triclinic Fe$_9$O$_{10}$ (P-1), gap: own, wavelength: 700, thickness: 200
functional: r2SCAN+U with independent particles and r2SCAN+U's gap, where absorption reaches 1 per μm
remark: by direct transitions alone, 0.13 eV above the indirect gap
photon energy at which the absorption coefficient reaches 1 μm⁻¹: 1.30 eV

monoclinic Ti$_4$CuO$_2$ (P2$_1$/m), spin-restricted
functional: r2SCAN
ΔE$_f$: -1.6 eV per atom

orthorhombic VMn$_2$Ge$_3$ (Cmmm)
functional: r2SCAN
mass density: 6.56 g/cc
formation energy with respect to competing phases: 81 meV per atom
atomization energy per atom: 3.93 eV per atom
DOS at E$_F$: 0.48 per eV per atom

tetragonal Y$_5$CdTe$_4$ (I4/m)
functional: r2SCAN+rVV10
ΔE$_f$: -1.3 eV per atom

tetragonal CaGaN (P4/nmm)
functional: r2SCAN
mean atomic volume: 16 A^3/atom
measured: volume = 16.05 Å³/atom (diffraction)

alpha-Ga2O3 (R-3c)
functional: AMSET without the carriers' screening of phonons (r2SCAN's bands fitted to HSE06's, with spin-orbit coupling)
relative contribution of polar optical phonons to hole scattering in the pure crystal at 600 K: 99 %
AMSET p-type PF_best/PF_worst at 600 K and the optimal doping for the best axis: 1.6
AMSET best-axis power factor S²σ at optimal hole doping at 600 K: 10.4 μW/(cm K²)
AMSET electrical conductivity at 600 K for a hole concentration of 10¹⁹ cm⁻³: 3 S/cm
hole mobility at p = 10¹⁹ cm⁻³ and 600 K (AMSET): 2 cm²/Vs

rhombohedral yttrium sesquisulfide (R-3c)
functional: r2SCAN
mean atomic volume: 25 A^3/atom
measured: Y2S3 (P21/m): volume = 23.57 Å³/atom (293 K, diffraction)

tetragonal YBi(AsO$_4$)$_2$ (I-4m2)
functional: DD-r2SCANH with spin-orbit coupling
calculated bandgap energy: 5.2 eV